Calculated properties

Calculations on antifluorite Rb2O [Fm-3m] with vdW-DF2 yield a volume of 27.9 Å³ per atom. As measured, it has a volume of 25.52 Å³/atom (diffraction). With r2SCAN, we obtain for B1 NaI an isotropic Poisson's ratio of 0.251, an elastic constant C11 of 35.2 GPa, an elastic constant C12 of 7.9 GPa, an elastic constant C13 of 7.9 GPa, an elastic constant C33 of 35.2 GPa and an elastic constant C44 of 8.3 GPa. As measured, NaI (Fm-3m) has a Poisson's ratio of 0.28 (single crystal, 300 K, isotropic average of handbook single-crystal elastic constants), a C11 of 30.35 GPa (NaCl type, single crystal, 298 K), a C12 of 9.12 GPa (cubic, single crystal) and a C44 of 7.37 GPa (single crystal, 293 K, ultrasonic). Calculations on γ-CuBr [F4̄3m] with OFR2 yield a formation energy of -0.25 eV per atom. In experiments on CuBr (F-43m), the formation enthalpy is -104.6 kJ/mol (298 K). Calculations on kagome CsTi₃Bi₅ with r2SCAN yield an elastic constant C33 of 19.3 GPa, an elastic constant C44 of 9.4 GPa and an elastic constant C66 of 24.7 GPa. Calculations on pyrite-type ZnS₂ with LAK yield a lattice constant a of 6.031 Å. As measured, it has a = 5.954 Å (pyrite, synthesized under high pressure). With rVV10, we obtain for antifluorite Mg2Sn [Fm-3m] a lattice constant a of 6.836 Å. When Mg2Sn (Fm-3m) is measured, a = 6.75 Å (300 K). Calculations on CuAl2-type Fe₂B with PBEsol yield a volume of 8.6 Å³ per atom. In experiments on it, the volume is 9.24 Å³/atom (diffraction). With B3LYP, we obtain for cubic perovskite RbCaF₃ an elastic constant C33 of 105 GPa, an elastic constant C44 of 20.6 GPa and an elastic constant C66 of 20.6 GPa. Calculations on AlO(OH) [Pmn21] with LAK, Reuss's bound, as under hydrostatic pressure yield a bulk modulus of 150 GPa. As measured, AlO(OH) (Pmn21) has a bulk modulus of 162.9 GPa (single crystal, Brillouin scattering). With BEEF-vdW, we obtain for Cr₃Ir [Pm3̄n] a longitudinal speed of sound of 5.50 km/s, a transverse speed of sound of 3.06 km/s and a Debye temperature of 429 K. In the lab, it shows a Debye temperature of 449 K (A15). With mTASK, we obtain for spinel Sn3N4 [Fd-3m] (on the r2SCAN structure) a calculated band gap of 1.28 eV. Experimentally, it has a band gap of 1.6 eV (powder, soft X-ray absorption and emission spectroscopy). With HSE06+D3, we obtain for C15 YIr₂ [Fd3̄m] a formation energy of -0.89 eV per atom. As measured, it has a formation enthalpy of -178.2 kJ/mol (powder, direct synthesis calorimetry at 1473 K). With r2SCAN, we obtain for IrSb₃ [Im3̄] a lattice constant a of 9.327 Å. When it is measured, a = 9.253 Å. With BLYP, we obtain for rock-salt GdAs a formation energy of -1.55 eV per atom. Experimentally, it has a formation enthalpy of -74.4 kcal/mol (NaCl structure). Calculations on ordered GaSn₀.₅Ge₀.₅S₃ [Fdd2] with vdW-DF-cx yield a formation energy of -0.53 eV per atom. Calculations on rock-salt RbCl [Fm-3m] with PBE yield an elastic constant C33 of 31.8 GPa, an elastic constant C44 of 5.3 GPa and an elastic constant C66 of 5.3 GPa. When it is measured, the C44 is 4.66 GPa (single crystal, 304 K). Calculations on rock-salt CrN [Fm-3m] (on the r2SCAN structure) with r²SCAN0 yield a calculated band gap of 2.61 eV. With r²SCAN with spin-orbit coupling, we obtain for CsB₃O₅ [P2₁2₁2₁] (geometry: r2SCAN) a calculated band gap of 6.13 eV. As measured, it has an optical gap of 7.42 eV (absorption edge). With LDA, we obtain for hcp Cd [P6₃/mmc] an isotropic shear modulus of 27.1 GPa, an isotropic Young's modulus of 71.8 GPa, an isotropic Poisson's ratio of 0.324, an elastic constant C11 of 140 GPa, an elastic constant C12 of 60.3 GPa and an elastic constant C13 of 51.2 GPa. Experimentally, it has a shear modulus of 24 GPa (hexagonal), a Young's modulus of 49.9 GPa (isotropic), a Poisson's ratio of 0.3 (hexagonal, polycrystal), a C11 of 114.5 GPa (single crystal, 300 K), a C12 of 40.4 GPa (hcp, single crystal, 298 K) and a C13 of 40.6 GPa (single crystal, 298 K). Calculations on perovskite NdGaO₃ with r²SCAN+rVV10 (remark: the highest polar mode's) yield a TO phonon at Γ of 610 cm⁻¹. Calculations on zinc-blende GaAs [F4̄3m] with revPBE yield a lattice constant a of 5.788 Å. As measured, GaAs (F-43m) has a = 5.653 Å (zincblende, table headed low temperature). With r²SCAN, corrected for spin-orbit coupling, we obtain for tetragonal Mn₂Sb a formation energy of -0.17 eV per atom. In the lab, Mn2Sb (P4/nmm) shows a formation enthalpy of -7.8 kcal/mol, or -0.113 eV/atom (298 K). With OFR2, we obtain for wurtzite CdSe [P63mc] a calculated band gap of 0.80 eV. When it is measured, the band gap is 1.7 eV (300 K). Calculations on A15 V₃Si with BLYP yield a lattice constant a of 4.754 Å. In experiments on it, a = 4.722 Å (A15).